* SnAlMn (P4/nmm): PBEsol lowest Γ-point phonon frequency excluding acoustic modes (imaginary reported as negative) 96.86 cm^-1
* Hf3Nb3Ru4Ir2 (P4/mmm): rev-vdW-DF2 density of states within about 0.4 eV of the Fermi energy 0.984 states/eV per atom
* rock-salt gallium phosphide (Fm-3m): MACE-MPA-0 (machine-learned potential) Voigt–Reuss–Hill shear modulus 55.46 GPa, polycrystalline Young's modulus (Hill) 138.4 GPa, elastic stiffness c11 204.8 GPa, elastic stiffness c12 34.93 GPa, elastic stiffness c44 41.41 GPa, Poisson's ratio (Voigt–Reuss–Hill average) 0.248 [experiment: GaP (F-43m): shear modulus 55.3 GPa (isotropic average of measured elastic constants), Young's modulus 142 GPa, Poisson's ratio 0.31 (single crystal)]
* calcite-type indium borate, +1% uniaxial strain parallel to [1-100]: r²SCAN (remark: doubtful) directionally averaged hole effective mass (harmonic mean) 1.541 m_e